Task: estimate the HSE result for Sc6Au5Ga in C2/m.
Answer: electronic DOS in a window of about ±0.4 eV centered on the Fermi energy 0.483 states/eV per atom

Task: estimate the HISS result for a neutral oxygen vacancy defect (next to 2 Hf) in trigonal Ba3 Hf2 O9 V1 in P-3m1, No. 164 (30-atom cell).
Answer: net magnetic moment of the simulation cell (spin only) 4 Bohr magnetons and maximum site-projected spin moment 1.617 Bohr magnetons

Q: What does EAM (force field) give for Co3CuNi in Cm?
A: The B0 is 169 GPa.

Task: estimate the r²SCAN result for the (0001) hexagonal Cu3 Ga3 Rh1 surface in P6₃/m, No. 176 (4.1 Å film).
Answer: work function φ 4.49 eV

Q: What does HISS give for a sheet of triclinic Ba1 F12 Rh2 in P-1, No. 2 (1 layer)?
A: The maximum site-projected spin moment is 1.222 Bohr magnetons.

Q: What does MACE-MPA-0+D3(BJ) (machine-learned potential) give for a sheet of BiSb5Se6Te3 in Cm (1 layer)?
A: The cleavage energy Ecl is 0.41 J/m^2.

Q: What does r²SCAN+D3(BJ) give for orthorhombic Br1 I1 N2 Zr2 in Pmm2, No. 25?
A: The theoretical energy gap is 1.80 eV.

Task: estimate the GGA-PBEsol result for hexagonal B2 Os3 U1 in P6/mmm, No. 191.
Answer: unit cell dimension a 5.509 Å and c 2.948 Å
Experimentally, it has a = 5.523, c = 2.976 Å (diffraction).

Q: What does DD-r²SCANH give for a beryllium-on-aluminum substitution (4-fold site) in brownmillerite dicalcium aluminate (1 in 8) (remark: doubtful)?
A: The net magnetic moment of the simulation cell (spin only) is 0.500 Bohr magnetons and the maximum site-projected spin moment is 0.165 Bohr magnetons.

Q: What does optB88-vdW give for a tantalum-on-niobium substitution (site 1 of 2) in monoclinic C5 Hf2 Nb3 in C2/m, No. 12 (1 in 9)?
A: The electronic DOS in a window of about ±0.4 eV centered on the Fermi energy is 0.295 states/eV per atom.

Task: estimate the r²SCAN result for the (0 0 1) tetragonal Au1 Co8 surface in I4/mmm, No. 139 (3.5 Å film).
Answer: electronic DOS in a window of about ±0.2 eV centered on the Fermi energy 0.581 states/eV per atom, spin polarisation near the Fermi level -77.16 % and maximum site-projected spin moment 2.033 Bohr magnetons

Task: estimate the HSE result for monoclinic Hg3 S4 Te4 Zn5 in Pm, No. 6.
Answer: theoretical highest occupied to lowest unoccupied eigenvalue gap 0.330 eV

Task: estimate the r²SCAN+D3(BJ) result for a neutral sulfur vacancy defect (site 4 of 4) in monoclinic Mo1 S8 W2 Zr1 in Cm, No. 8 (24-atom cell).
Answer: mean outward displacement of first-shell atoms from the defect site 0.102 Å and largest displacement magnitude among host-lattice atoms 0.182 Å

Q: What does PET-OMAD-S (machine-learned potential) give for the (0 1 0) orthorhombic H2 K1 N1 surface in P2₁2₁2, No. 18 (10.5 Å film)?
A: The surface energy per unit area is 0.09 J/m^2.

Q: What does GGA-PBEsol give for the (0 0 1) orthorhombic As2 La3 P1 surface in Immm, No. 71 (12.9 Å film)?
A: The work function φ is 3.42 eV.

Task: estimate the GGA-PBEsol result for a neutral iodine vacancy defect (2-fold site) in monoclinic Br1 I2 P1 Zn3 in Pm, No. 6 (28-atom cell).
Answer: net magnetic moment of the simulation cell (spin only) 1 Bohr magnetons and maximum site-projected spin moment 0.196 Bohr magnetons